Calculated properties

Calculations on an isolated sheet of SnGeS2Se2 (-1% uniaxial strain along a shortest lattice vector) with DFT (r2SCAN) yield a lattice parameter a of 3.598 Å, a lattice constant b of 6.313 Å, an average nearest-neighbor distance ⟨dNN⟩ of 2.516 Å, a separation of the outermost nuclei along the surface normal of 3.178 Å, a minimum distance from Ge to its nearest neighbors of 2.470 Å and a first-shell Ge bond distance (max.) of 2.560 Å.
Calculations on an isolated sheet of ScSb3Se2Te4 (+4.8% uniaxial strain in its plane, at right angles to a shortest lattice vector) with DFT-PBE yield a lattice parameter a of 4.137 Å, a lattice constant b of 7.706 Å, an average nearest-neighbor distance ⟨dNN⟩ of 2.831 Å, a separation of the outermost nuclei along the surface normal of 6.930 Å, a minimum distance from Te to its nearest neighbors of 2.866 Å and a first-shell Te bond distance (max.) of 3.274 Å.
With DFT (r2SCAN), we obtain for monoclinic PbSi3C2Ge2 (space group Pm) (at 20 GPa) a lattice parameter a of 4.766 Å, a lattice constant b of 3.002 Å, a mass per unit volume of 6.807 g cm⁻³, an average nearest-neighbor distance ⟨dNN⟩ of 2.019 Å and an average first-shell bond length around the Pb site of 2.312 Å.
Calculations on orthorhombic lanthanum yttrium telluride (LaYTe6) (space group Amm2) (-1% biaxial strain in the (001) plane) with PBE+D3(BJ) yield a lattice parameter a of 4.286 Å, a lattice constant b of 4.284 Å, a c-axis lattice parameter of 25.81 Å, a mass per unit volume of 6.961 g cm⁻³, an average nearest-neighbor distance ⟨dNN⟩ of 3.106 Å and a minimum distance from Te to its nearest neighbors of 3.030 Å.
With DFT-PBE, we obtain for In5P3As2 (space group I-4m2) a lattice parameter a of 4.282 Å, a c-axis lattice parameter of 30.20 Å, a mass per unit volume of 4.899 g cm⁻³ and an average nearest-neighbor distance ⟨dNN⟩ of 2.614 Å.
Calculations on trigonal Se (space group P3221) with r²SCAN+D3(BJ) yield a lattice parameter a of 4.316 Å, a c-axis lattice parameter of 5.022 Å, a mass per unit volume of 4.856 g cm⁻³ and an average nearest-neighbor distance ⟨dNN⟩ of 2.384 Å. Measurements on it find a = 4.368, c = 4.958 Å (trigonal chain structure, x-ray diffraction) and a density of 4.79 g/cm³ (α, blue, hexagonal, 293 K).
With DFT-PBEsol, we obtain for monoclinic potassium tantalum niobium oxide (K3TaNb2O9) (space group Cm) (+2% biaxial strain in the (100) plane) a lattice parameter a of 5.583 Å, a lattice constant b of 5.771 Å, a c-axis lattice parameter of 12.20 Å, a mass per unit volume of 5.309 g cm⁻³, an average nearest-neighbor distance ⟨dNN⟩ of 2.081 Å and a minimum distance from O to its nearest neighbors of 1.891 Å.
With r²SCAN+D3(BJ), we obtain for GaBNP (space group P-6m2) a lattice parameter a of 3.189 Å, a c-axis lattice parameter of 7.166 Å, a mass per unit volume of 3.304 g cm⁻³ and an average nearest-neighbor distance ⟨dNN⟩ of 1.841 Å.
With DFT-PBEsol, we obtain for trigonal indium gallium phosphide (InGa2P3) (space group P3m1) (+0.5% biaxial strain in the (0001) plane) a lattice parameter a of 3.965 Å, a c-axis lattice parameter of 9.685 Å, a mass per unit volume of 4.373 g cm⁻³, an average nearest-neighbor distance ⟨dNN⟩ of 2.383 Å, a minimum distance from Ga to its nearest neighbors of 2.345 Å and a first-shell Ga bond distance (max.) of 2.406 Å.
With DFT (r2SCAN), we obtain for WMoSi4 (space group Cmme) a lattice parameter a of 4.539 Å, a lattice constant b of 7.811 Å, a c-axis lattice parameter of 9.076 Å, a mass per unit volume of 8.094 g cm⁻³ and an average nearest-neighbor distance ⟨dNN⟩ of 2.585 Å.
With PBE+D3(BJ), we obtain for rhombohedral antimony telluride (space group R-3m) (+1% biaxial strain in the (0001) plane) a lattice parameter a of 4.317 Å, a c-axis lattice parameter of 29.50 Å, a mass per unit volume of 6.554 g cm⁻³, an average nearest-neighbor distance ⟨dNN⟩ of 3.045 Å, a minimum distance from Te to its nearest neighbors of 3.016 Å and a first-shell Te bond distance (max.) of 3.159 Å. When unstrained Sb2Te3 (tetradymite, R-3m) is measured, a = 4.25, c = 30.3 Å (298 K) and the density is 6.44 g/cm³.
With DFT-PBE, we obtain for orthorhombic hafnium vanadium ruthenium arsenide (Hf2VRu3As3) (space group Ima2) a lattice parameter a of 7.560 Å, a lattice constant b of 11.14 Å and a c-axis lattice parameter of 6.734 Å.
With DFT-PBE, we obtain for wurtzite InSb (space group P63mc) a lattice parameter a of 4.681 Å, a c-axis lattice parameter of 7.699 Å, a mass per unit volume of 5.378 g cm⁻³, an average nearest-neighbor distance ⟨dNN⟩ of 2.871 Å, a minimum distance from In to its nearest neighbors of 2.871 Å and a first-shell In bond distance (max.) of 2.881 Å. In experiments on InSb (P63mc), a = 4.571, c = 7.522 Å (nanostructure, X-ray diffraction). In experiments on InSb (zincblende, F-43m), the density is 5.7751 g/cm³ (300 K).
Calculations on LiAuSn2 (space group P-3m1) with DFT (r2SCAN) yield a lattice parameter a of 4.383 Å, a c-axis lattice parameter of 5.442 Å, a mass per unit volume of 8.095 g cm⁻³, an average nearest-neighbor distance ⟨dNN⟩ of 2.756 Å, a minimum distance from Li to its nearest neighbors of 2.721 Å and a first-shell Li bond distance (max.) of 2.963 Å.
Calculations on orthorhombic Ag-Cu-Ni-Sn compound AgCu3Ni2Sn2 (space group Amm2) with DFT-PBE yield a lattice parameter a of 4.389 Å, a lattice constant b of 5.699 Å, a c-axis lattice parameter of 9.478 Å, a mass per unit volume of 9.153 g cm⁻³, an average nearest-neighbor distance ⟨dNN⟩ of 2.642 Å and a minimum distance from Cu to its nearest neighbors of 2.570 Å.
Calculations on CaCdZnO3 (space group P3m1) (-1.5% biaxial strain in the (0001) plane) with DFT-PBEsol yield a lattice parameter a of 3.460 Å, a c-axis lattice parameter of 17.15 Å, a mass per unit volume of 4.966 g cm⁻³, an average nearest-neighbor distance ⟨dNN⟩ of 2.073 Å, a minimum distance from Ca to its nearest neighbors of 2.152 Å and a first-shell Ca bond distance (max.) of 2.251 Å.
Calculations on 3C-SiC (space group F-43m) with DFT (r2SCAN) yield a lattice parameter a of 4.355 Å, a mass per unit volume of 3.224 g cm⁻³ and an average nearest-neighbor distance ⟨dNN⟩ of 1.886 Å. Experimentally, it has a = 4.35 Å (fcc) and a density of 3.21 g/cm³ (β, cubic, theoretical).
Calculations on trigonal HfTaS3Se (space group P3m1) (-2.25% uniaxial strain along [1-100]) with PBE+D3(BJ) yield a lattice parameter a of 3.440 Å, a c-axis lattice parameter of 11.73 Å, a mass per unit volume of 7.284 g cm⁻³, an average nearest-neighbor distance ⟨dNN⟩ of 2.509 Å, a minimum distance from Hf to its nearest neighbors of 2.504 Å and a first-shell Hf bond distance (max.) of 2.521 Å.
Calculations on In2SeS (space group P-6m2) with PBE+D3(BJ) yield a lattice parameter a of 3.957 Å, a c-axis lattice parameter of 16.34 Å, a mass per unit volume of 5.106 g cm⁻³ and an average nearest-neighbor distance ⟨dNN⟩ of 2.598 Å.
With DFT-PBEsol, we obtain for a sheet of Ge4P2BrCl a lattice parameter a of 3.701 Å, a lattice constant b of 4.428 Å, an average nearest-neighbor distance ⟨dNN⟩ of 2.462 Å, a separation of the outermost nuclei along the surface normal of 8.325 Å, a minimum distance from P to its nearest neighbors of 2.396 Å and a first-shell P bond distance (max.) of 2.465 Å.
With DFT-PBEsol, we obtain for rhombohedral Ga3Al2NP4 (space group R3m) a lattice parameter a of 3.737 Å, a c-axis lattice parameter of 45.59 Å, a mass per unit volume of 3.624 g cm⁻³ and an average nearest-neighbor distance ⟨dNN⟩ of 2.222 Å.
Calculations on monoclinic Mo4SSe7 (space group Pm) with PBE+D3(BJ) yield a lattice parameter a of 5.643 Å, a lattice constant b of 3.259 Å, a c-axis lattice parameter of 12.65 Å, a mass per unit volume of 6.916 g cm⁻³, an average nearest-neighbor distance ⟨dNN⟩ of 2.493 Å and a lattice parameter β (conventional cell) of 90.01 degrees.
Calculations on orthorhombic Ta2AsP (space group Imm2) (+1.5% uniaxial strain along [010]) with DFT-PBE yield a lattice parameter a of 3.360 Å, a lattice constant b of 3.469 Å, a c-axis lattice parameter of 11.53 Å, a mass per unit volume of 11.56 g cm⁻³, an average nearest-neighbor distance ⟨dNN⟩ of 2.561 Å and a minimum distance from As to its nearest neighbors of 2.616 Å.
Calculations on WMoS4 (space group Pmma) (at 2 GPa) with PBE+D3(BJ) yield a lattice parameter a of 11.84 Å, a lattice constant b of 3.136 Å, a c-axis lattice parameter of 5.431 Å, a mass per unit volume of 6.722 g cm⁻³ and an average nearest-neighbor distance ⟨dNN⟩ of 2.396 Å.
With PBE+U, we obtain for Cs2FeO2 (space group Ibam) a lattice parameter a of 8.015 Å, a lattice constant b of 10.78 Å and a c-axis lattice parameter of 5.689 Å.
Calculations on orthorhombic gadolinium silver carbide (Gd2AgC10) (space group Cmmm) with PBE+U yield a lattice parameter a of 5.411 Å, a lattice constant b of 16.07 Å and a c-axis lattice parameter of 3.445 Å.
With DFT-PBE, we obtain for rhombohedral BaHfO2F2 (space group R3m) a lattice parameter a of 3.888 Å, a c-axis lattice parameter of 20.60 Å, a mass per unit volume of 7.128 g cm⁻³ and an average nearest-neighbor distance ⟨dNN⟩ of 2.218 Å.
With DFT-PBE, we obtain for rhombohedral zinc sulfide (space group R3m) a lattice parameter a of 3.848 Å, a c-axis lattice parameter of 37.79 Å, a mass per unit volume of 4.006 g cm⁻³, an average nearest-neighbor distance ⟨dNN⟩ of 2.358 Å, a minimum distance from S to its nearest neighbors of 2.357 Å and a first-shell S bond distance (max.) of 2.362 Å. As measured, it has a = 3.82, c = 37.44 Å (12R, hexagonal axes). As measured, ZnS (wurtzite, P63mc) has a density of 4.1 g/cm³ (synthetic).
With PBE+U, we obtain for cubic yttrium chromium manganese oxide (YCr4Mn3O12) (space group Im-3) a lattice parameter a of 7.479 Å.
With PBE+D3(BJ), we obtain for orthorhombic tungsten molybdenum selenide (WMoSe4) (space group Pmmn) (+1% uniaxial strain along [010]) a lattice parameter a of 3.277 Å, a lattice constant b of 12.88 Å, a c-axis lattice parameter of 5.677 Å, a mass per unit volume of 8.252 g cm⁻³, an average nearest-neighbor distance ⟨dNN⟩ of 2.530 Å and a minimum distance from Mo to its nearest neighbors of 2.529 Å.
Calculations on Co3NiSi8 (space group Pm-3m) with DFT (r2SCAN) yield a lattice parameter a of 5.322 Å, a mass per unit volume of 5.068 g cm⁻³, an average nearest-neighbor distance ⟨dNN⟩ of 2.301 Å, a minimum distance from Co to its nearest neighbors of 2.299 Å and a first-shell Co bond distance (max.) of 2.299 Å.
With DFT (r2SCAN), we obtain for monoclinic tantalum niobium vanadium oxide (Ta2NbVO10) (space group Pm) a lattice parameter a of 3.923 Å, a lattice constant b of 3.780 Å, a c-axis lattice parameter of 12.70 Å, a mass per unit volume of 5.870 g cm⁻³, an average nearest-neighbor distance ⟨dNN⟩ of 1.833 Å and a lattice parameter β (conventional cell) of 90.00 degrees.